DFT results

orthorhombic HfTiNi2Si2 (Amm2), -1.5% (001) biaxial strain by MGGAC => average DOS within approximately ±0.2 eV of the Fermi level 0.462 states/eV per atom
RuPt2AgCu4 (R-3m) by TM => average DOS within approximately ±0.2 eV of the Fermi level 0.637 states/eV per atom, degree of spin polarisation around E_F -35.14 %, largest on-site spin moment 1.429 Bohr magnetons
tetragonal RuSe2 (P42/mnm) by PBEsol (remark: doubtful: the average over energy may be far from the value at the Fermi level itself, and can even change the other way) => average DOS within approximately ±0.2 eV of the Fermi level 0.481 states/eV per atom
orthorhombic MoIr2Co (Cmcm), -0.75% (001) biaxial strain by SG4 => average DOS within approximately ±0.2 eV of the Fermi level 0.843 states/eV per atom, elastic strain energy 3.355 meV per atom, direction-averaged in-plane stress σ_ip (positive for tension) -5.298 GPa
hexagonal Zr6FeBi2 (P-62m) by PBEsol => average DOS within approximately ±0.2 eV of the Fermi level 1.001 states/eV per atom
marcasite-type RhN2, uniaxially strained by +0.8% along [010] by PBEsol => average DOS within approximately ±0.2 eV of the Fermi level 0.479 states/eV per atom, elastic strain energy 1.016 meV per atom, stress along the uniaxial loading direction (positive for tension) 5.117 GPa
TiCoCuNi (F-43m) by HSE06 (remark: doubtful: a missing or small moment may come from starting with too little spin, or none) => average DOS within approximately ±0.2 eV of the Fermi level 0.608 states/eV per atom, mean magnitude of the group velocity on the Fermi surface 2.614 10⁵ m/s
tetragonal Nb5Te4 (I4/m), uniaxially strained by +1% along [001] by r2SCAN => average DOS within approximately ±0.2 eV of the Fermi level 0.593 states/eV per atom, stress along the uniaxial loading direction (positive for tension) 0.686 GPa
tetragonal Nb4TaC5 (I4/m) by HISS => average DOS within approximately ±0.2 eV of the Fermi level 0.279 states/eV per atom
tetragonal BaMn2Ge2 (I4/mmm), -1% (001) biaxial strain by PBEsol => average DOS within approximately ±0.2 eV of the Fermi level 0.606 states/eV per atom, degree of spin polarisation around E_F -45.63 %, largest on-site spin moment 2.288 Bohr magnetons, MAE per atom (> 0 for easy axis) 0.300 meV per atom, uniaxial magnetocrystalline anisotropy constant K_u (positive for easy axis) 2.393 MJ/m³, orbital moment of the most magnetic element 0.028 Bohr magnetons; vs measured: unstrained BaMn2Ge2 (I4/mmm): ordered moment 3.66 μB (for Mn, 2 K, neutron powder diffraction)
tetragonal Bi2FeAlO6 (P4/mmm) by WC => average DOS within approximately ±0.2 eV of the Fermi level 0.364 states/eV per atom, degree of spin polarisation around E_F -62.38 %, largest on-site spin moment 3.493 Bohr magnetons
tetragonal SnGe3C6 (I-4m2) by PBEsol => average DOS within approximately ±0.2 eV of the Fermi level 0.087 states/eV per atom
hexagonal Hf4GaGeSi2 (P-6m2) by HSE06 => average DOS within approximately ±0.2 eV of the Fermi level 0.349 states/eV per atom
monoclinic PdHgCu3 (C2/c) by OFR2 => average DOS within approximately ±0.2 eV of the Fermi level 0.305 states/eV per atom
monoclinic Co2NiCu (P21/m), +3% strain along [100], no Poisson relaxation by r2SCAN => average DOS within approximately ±0.2 eV of the Fermi level 0.910 states/eV per atom, degree of spin polarisation around E_F -67.09 %, largest on-site spin moment 2.006 Bohr magnetons, elastic strain energy 9.453 meV per atom, stress along the uniaxial loading direction (positive for tension) 8.633 GPa
monoclinic Ni3AuSn2Sb (Cm), +3% biaxial strain in (001), no Poisson relaxation by HSE06 => average DOS within approximately ±0.2 eV of the Fermi level 0.352 states/eV per atom
orthorhombic TaS2 (Fmm2), at the lattice parameters of TaSe2 by rev-vdW-DF2 => average DOS within approximately ±0.2 eV of the Fermi level 0.898 states/eV per atom, mean magnitude of the group velocity on the Fermi surface 2.199 10⁵ m/s
Ta2WB6 (R-3m), -1% uniaxial strain along [11-20] by WC => average DOS within approximately ±0.2 eV of the Fermi level 0.356 states/eV per atom
Sc5Co4In (P4/mmm) by HSE03 => average DOS within approximately ±0.2 eV of the Fermi level 0.329 states/eV per atom, degree of spin polarisation around E_F 1.17 %, largest on-site spin moment 1.659 Bohr magnetons
rhombohedral LaFeO3 by MS-B86bl => average DOS within approximately ±0.2 eV of the Fermi level 0.334 states/eV per atom, degree of spin polarisation around E_F -31.62 %, largest on-site spin moment 3.868 Bohr magnetons; vs measured: LaFeO3 (Pnma): ordered moment 4.6 μB (for Fe)
cubic Pd7Al (Fm-3m) by OFR2 => average DOS within approximately ±0.2 eV of the Fermi level 1.316 states/eV per atom
PdCu4 (Immm) by r2SCAN+SOC => average DOS within approximately ±0.2 eV of the Fermi level 0.302 states/eV per atom
rhombohedral PdAu2Al4 (R-3m) by PBEsol => average DOS within approximately ±0.2 eV of the Fermi level 0.338 states/eV per atom
A15 V3Sn (Pm-3n) by PBEsol+SOC => average DOS within approximately ±0.2 eV of the Fermi level 1.628 states/eV per atom
alpha-MoB2 (P6/mmm) by rev-vdW-DF2 => average DOS within approximately ±0.2 eV of the Fermi level 0.503 states/eV per atom, mean magnitude of the group velocity on the Fermi surface 6.422 10⁵ m/s, shear modulus (VRH average) 167.9 GPa, Young's modulus (Voigt–Reuss–Hill average) 424.8 GPa, elastic tensor component C11 595.0 GPa, elastic tensor component C12 127.8 GPa; vs measured: MoB2 (phase not stated): Young's modulus 569 GPa
hexagonal VGe2 (P6222), +1.2% (11-20) biaxial strain by GAM => average DOS within approximately ±0.2 eV of the Fermi level 0.695 states/eV per atom, elastic strain energy 4.487 meV per atom, direction-averaged in-plane stress σ_ip (positive for tension) 4.763 GPa
orthorhombic Pt3AgCu2Al2 (Pmmm) by HSE06 => average DOS within approximately ±0.2 eV of the Fermi level 0.152 states/eV per atom, shear modulus (VRH average) 75.87 GPa, Young's modulus (Voigt–Reuss–Hill average) 199.3 GPa, Poisson's ratio (Hill) 0.313, polycrystalline longitudinal elastic wave velocity v_l 4.662 km s⁻¹, transverse sound velocity v_t of the polycrystalline aggregate 2.430 km s⁻¹
tetragonal Ba2FePbN6 (P4/mmm) by PBEsol => average DOS within approximately ±0.2 eV of the Fermi level 0.523 states/eV per atom, degree of spin polarisation around E_F -12.05 %, largest on-site spin moment 1.271 Bohr magnetons
trigonal Pt2NiAgAl6 (P3m1) by HSE06 => average DOS within approximately ±0.2 eV of the Fermi level 0.164 states/eV per atom
trigonal RuNi2Al3 (P-3m1), -0.75% (11-20) biaxial strain by HSE06 => average DOS within approximately ±0.2 eV of the Fermi level 0.344 states/eV per atom, elastic strain energy 1.515 meV per atom, direction-averaged in-plane stress σ_ip (positive for tension) -2.619 GPa
cubic WCr4Al (F-43m) by WC => average DOS within approximately ±0.2 eV of the Fermi level 0.595 states/eV per atom
monoclinic V8CrMo (C2/m) by HSE06 => average DOS within approximately ±0.2 eV of the Fermi level 1.040 states/eV per atom